Formula; Space group; Case; Functional; Remark; Calculated band gap [eV]; measured
orthorhombic ordered Sn₀.₅Ge₀.₅Se; Pmc2₁; freestanding sheet, 2 layers; HSE06@PBE; -; 1.33; -
ScInO3; R-3; (0001) surface, 14.5 Å film; DFT-LDA; -; 2.68; -
zinc-blende CdSe; F4̄3m; -; MS2; -; 0.97; band gap = 1.7 eV (sphalerite, 300 K, direct)
orthorhombic ordered Ge₀.₅Si₀.₅O₂; Cmmm; (010) facet, 12.3 Å film; HSE06@PBE; -; 4.23; -
rhombohedral ordered AlP₀.₅Sb₀.₅; R3m; -; HSE; -; 1.11; -
alpha-GeSe; Pnma; sheet, 3 layers; r²SCAN; -; 1.10; GeSe (Pnma): band gap = 1.26 eV (nanostructure, 4 layers, diffuse reflectance)
orthorhombic SnSe; Pnma; freestanding sheet, 3 layers; HSE06@PBE; -; 1.20; SnSe (alpha phase, Pnma): band gap = 1.4 eV (few layers, film, 6 layers, 4.2 K, scanning tunneling spectroscopy)
InScYN₃; -; (110)-oriented film, about 10 Å thick, with Ga for the outermost Y; GGA-PBE; -; 0.45; -
InSb-I; -; -; SCAN; doubtful: the result may owe much to the strain of another method's geometry; 0.00; band gap = 0.17 eV (298 K)
orthorhombic Cr₂WSi₆; C222; (001) facet, 6.4 Å film; GGA-PBE; doubtful; 0.00; -
rhombohedral ordered Na₀.₅Li₀.₅Ta₀.₅Nb₀.₅O₃; R3; -; GGA-PBEsol; -; 4.18; -
α-PbO; P4/nmm; -; rev-vdW-DF2; -; 1.31; band gap = 1.9 eV (litharge (α, tetragonal))
alpha-cristobalite SiO2; P41212; (001) surface, 8.8 Å film; rev-vdW-DF2; -; 3.98; bulk SiO2 (amorphous, fused silica): band gap = 8.9 eV
B2 ScRh; Pm-3m; (110) surface, 13.5 Å film; SCAN; -; 0.00; bulk ScRh (CsCl type, Pm-3m): band gap = 0 eV (a metal, no gap)
Al₂Cu₃; -; (001)-oriented film, about 10 Å thick ({103} on the underlying tetragonal axes); DFT-LDA; -; 0.00; -
trigonal Zn₂HgTe₃; P3m1; (112̄0) facet, 8.8 Å film; HSE06@PBE; -; 2.03; -
In; -; (111)-oriented film, about 10 Å thick, with Mg for the outermost In; PBE+SOC; -; 0.00; -
tetragonal AgLiF₂; I4̄2d; (110) facet, 9.2 Å film; GGA-PBE; -; 1.87; -
tetragonal Be₂CaGe₂; P4/nmm; (100) facet, 6.0 Å film; PBEsol+D3(BJ); -; 0.00; -
zinc-blende AlP; F-43m; (110) surface, 13.6 Å film; PBE0@PBE; -; 2.36; bulk AlP (F-43m): band gap = 2.52 eV
MoSi₂; -; (001)-oriented film, about 8 Å thick, with As for the outermost Si; DFT-LDA; -; 0.00; -
trigonal ordered In₀.₅Ga₀.₅Se; P3̄m1; freestanding sheet, 2 layers; HSE06@PBE; -; 1.72; -
rhombohedral SnPbSSe; R3m; (112̄0) facet, 8.4 Å film; GGA-PBE; -; 0.94; -
anosovite-type Ta₃N₅; -; -; PBE0@PBE; -; 3.03; -
YbTe; -; (001)-oriented film, about 12 Å thick, with Cd for the outermost Yb; HSEsol; -; 0.00; -
orthorhombic TaAlLi₄O₆; Amm2; (010) facet, 15.5 Å film; HSE06@PBE; -; 5.17; -
ordered W₀.₅Mo₀.₅TeSe; -; freestanding sheet; PW91; -; 1.34; -
CoRuSi₂; -; (001)-oriented film, about 9 Å thick, with Ni for the outermost Ru; DFT-LDA; -; 0.00; -
orthorhombic NiCoFe₂; Imm2; (100) facet, 7.4 Å film; GGA-PBE; -; 0.00; -
orthorhombic Ti₂AlKO₆; Amm2; (110) facet, 4.3 Å film; GGA-PBEsol; -; 3.23; -
tetragonal ordered Ga₀.₂Al₀.₈As; I4̄; (100) facet, 9.0 Å film; GGA-PBEsol; -; 0.53; -
CoAgCu2; P-6m2; (11-20) surface, 7.8 Å film; r²SCAN; -; 0.00; -